Simulation summary

[HSEsol] Na₂ZrSO₆ [R3̄, #148]: calculated band gap Eg = 4.49 eV
[HSEsol] Ga₂SiSe [Fdd2, #43]: calculated band gap Eg = 1.69 eV
[DD-RSH-CAM] KSrSb (potassium strontium antimonide) [P4/nmm, #129]: calculated band gap Eg = 2.01 eV
[evGW0@r2SCAN] C3H5N9 [P-1], -1.5% biaxial strain in the (001) plane: calculated band gap Eg = 6.78 eV
[HSE06] Zr4HfAlN6 [C2/m], +0.5% biaxial strain in the (001) plane: calculated band gap Eg = 0.00 eV
[HSEsol] Ir₂BC [P6̄m2, #187]: calculated band gap Eg = 0.00 eV
[r2SCAN] intermetallic Ag₈In₃ [C2/m, #12], shear strain of +2.4% between the [100] and [010] directions: calculated band gap Eg = 0.00 eV
[PBEsol] HgGa₂SSe₃ [P1, #1]: calculated band gap Eg = 1.06 eV
[r2SCAN] intermetallic TiRuPtCu [Pmmm, #47], pressurized to 6 GPa: calculated band gap Eg = 0.00 eV
[HSE06] Ba₂SrIn₃Sn₃H₃ [R3, #146]: calculated band gap Eg = 0.86 eV
[HSE06] InGaS3 [P61]: calculated band gap Eg = 3.27 eV [experimental value: band gap 2.73 eV (imaging spectroscopic ellipsometry)]
[HSE06+D3] C10H4F2O2Se [Pnma]: calculated band gap Eg = 4.23 eV
[r2SCAN] Pb4GeTe5 [I4]: calculated band gap Eg = 1.16 eV
[LDA] high cristobalite (silicon dioxide), under uniaxial strain of +4.5% in the [111] direction, other dimensions fixed: calculated band gap Eg = 4.99 eV [experimental value: unstrained SiO2 (hexagonal, P3121): band gap 8.9 eV (direct)]
[rVV10] LaNi₂Ge₂ (lanthanum nickel germanide) [I4/mmm, #139]: calculated band gap Eg = 0.00 eV [experimental value: band gap 0 eV (a metal, no gap)]
[DD-r2SCANH] C₁₀H₆Cl₂N₂S₂ [P1̄, #2], pressurized to 1 GPa: calculated band gap Eg = 4.48 eV
[PBEsol0] Sr₄Al₆O₁₂Te [I4̄3m, #217]: calculated band gap Eg = 4.41 eV
[evGW0@r2SCAN] GeI3 [R-3], -1.5% biaxial strain in the (10-10) plane: calculated band gap Eg = 4.09 eV
[HSE06] LuCu₆N₈ (lutetium copper nitride) [Fm3̄m, #225]: calculated band gap Eg = 0.00 eV
[r2SCAN] HfZrPt₂AlBi [I4̄, #82], +2% uniaxial deformation along [001]: calculated band gap Eg = 1.02 eV
[PBEsol+U] Ba₃ZnP₂O [P4/mmm, #123]: calculated band gap Eg = 0.42 eV
[GLLB-SC] C₂₀H₁₄S₂ [P2₁/c, #14], pressurized to 3 GPa: calculated band gap Eg = 1.48 eV
[HISS] intermetallic Fe₄Ni₃Mn [Pmmm, #47] (remark: doubtful: it relaxed to a cell whose proportions differ from the given one's by over 8%): calculated band gap Eg = 0.00 eV
[HSE06+D3] C₃₆H₃₀S₆ [P1̄, #2]: calculated band gap Eg = 1.80 eV